We ran r²SCAN on PdNiHf2Ge2 (P-4m2, #115) and found that its volume is 17.7 Å3/atom. When AlBe4AsSe4 (I-4, #82) is calculated with r²SCAN, the volume is 18.4 Å3/atom. When Li3BO (P-3m1, #164) is calculated with r²SCAN, the volume is 9.1 Å3/atom. When Sc2WC3 (C2/m) is calculated with r²SCAN, the volume is 11.5 Å3/atom. When Sn2AlFe3 (P6/mmm, #191) is calculated with r²SCAN, the volume is 17.1 Å3/atom. We ran r²SCAN on Hf2Nb5Tc (Pmm2) and found that its volume is 18.3 Å3/atom. When NaBO2 (R-3m) is calculated with r²SCAN, the volume is 13.3 Å3/atom. In the lab, NaBO2 (R-3c) shows a volume of 11.08 Å³/atom (diffraction). We ran r²SCAN on GaAuCd2Te4 (I-42m, #121) and found that its volume is 32.5 Å3/atom. We ran r²SCAN on La6BiS7 (R3) and found that its volume is 25.4 Å3/atom. We ran r²SCAN on PbAs2O6 (P-31m, #162) and found that its volume is 12.7 Å3/atom. We ran r²SCAN on cotunnite-type ZrO2 and found that its volume is 10.1 Å3/atom. In the lab, ZrO2 (P21/c) shows a volume of 11.88 Å³/atom (diffraction). We ran r²SCAN on Hf2NbHgB4 (R-3m) and found that its volume is 12.4 Å3/atom.